DFT results

1. ZrNbN2 in P-6m2, +4.5% uniaxial strain along [11-20], other dimensions held: PET-OMat-S (machine-learned potential) E_strained − E_unstrained 32.11 meV/atom, uniaxial stress (tension positive) 18.68 GPa
2. cubic lanthanum hexaboride in Pm3̄m, ε_[001] = +1.5%, uniaxial: WC DOS within ~0.2 eV of EF 0.136 states/eV per atom
3. hexagonal Ge2Sb2Te5 in P-3m1, -2.4% biaxial strain in the (0001) plane: HSE06@PBE calculated direct band gap 0.644 eV; vs expt.: unstrained Ge2Sb2Te5 (hexagonal, P-3m1): optical gap 0.5 eV
4. orthorhombic Fe₄Co₃Ni in Cmmm: DFT-PBE cell length a 5.665 Å, length of lattice vector b 11.27 Å, c 2.880 Å, density ρ 8.290 g/cc, mean distance to the closest neighbouring atom 2.457 Å
5. monoclinic Ti₃VB₄ in Pm, biaxial ε∥ = +3%, (001) plane: PET-MAD-S 1.6 (machine-learned potential) E_strained − E_unstrained 22.55 meV/atom, mean in-plane normal stress in the tension-positive convention 11.51 GPa
6. h-boron nitride, biaxial ε∥ = +1.5%, (0001) plane: rev-vdW-DF2 (remark: without LO-TO splitting) highest optical phonon frequency at Γ 1265 cm^-1; vs expt.: unstrained BN (hexagonal, AA' stacking, P63/mmc): highest zone-centre phonon 1366 cm⁻¹ (Raman spectroscopy)
7. NbN in Fm-3m: DFT-r2SCAN DOS within ~0.2 eV of EF 0.474 states/eV per atom, G_Hill 124.8 GPa, Young's modulus (Voigt–Reuss–Hill average) 331.8 GPa, elastic stiffness coefficient c11 674.1 GPa, elastic stiffness coefficient c12 149.9 GPa, elastic stiffness coefficient c44 72.02 GPa; vs expt.: shear modulus 165 GPa (Voigt average of elastic constants measured by neutron scattering), Young's modulus 400 GPa (sound velocity), C11 608 GPa (295 K, neutron scattering), C12 134 GPa (295 K, neutron scattering), C44 117 GPa (295 K, neutron scattering)
8. ScPb2NbO6 in Amm2: DFT-r2SCAN average volume per atom 14.0 Å³/atom
9. rhombohedral iron palladium in R3̄m: DFT-r2SCAN magnetic moment 1.68 μB/atom; vs expt.: FePd (disordered fcc, Fm-3m): saturation moment per atom 1.5 μB (298 K, atomically disordered)
10. AgCrSe2 in R-3m, on the lattice of NaCrSe2: DFT-PBE largest single-site spin moment (m_max) 2.869 μ_B; vs expt.: unstrained AgCrSe2 (hexagonal delafossite-type, polar R3m): ordered moment 2.53 μB (for Cr, 1.5 K, neutron powder diffraction)
11. hexagonal K₅AgSe₃ in P6̄2m, biaxial ε∥ = -0.75%, (0001) plane: PET-OMat-S (machine-learned potential) E_strained − E_unstrained 0.676 meV/atom, mean in-plane normal stress in the tension-positive convention -0.384 GPa
12. CdZnSeTe in R3m, +1.2% biaxial strain in the (10-10) plane: DFT (LDA) (remark: without LO-TO splitting) highest optical phonon frequency at Γ 186 cm^-1
13. orthorhombic CuAlF₄ in Cmmm: PBE+D3(BJ) calculated bandgap 0.59 eV
14. rutile cobalt difluoride, using the MnF₂ cell parameters: PBEsol+U largest single-site spin moment (m_max) 2.747 μ_B; vs expt.: unstrained CoF2 (P42/mnm): ordered moment 2.57 μB (for Co, at a low temperature)
15. alpha-titanium monoxide in C2/m: GFN1-xTB (tight binding) (remark: doubtful: it relaxed to a cell whose proportions differ from the given one's by over 8%) average volume per atom 10.8 Å³/atom; vs expt.: volume 10.80 Å³/atom (diffraction)
16. hexagonal FeTaTe₄ in P6̄m2: rev-vdW-DF2 magnetic moment 0.28 μB/atom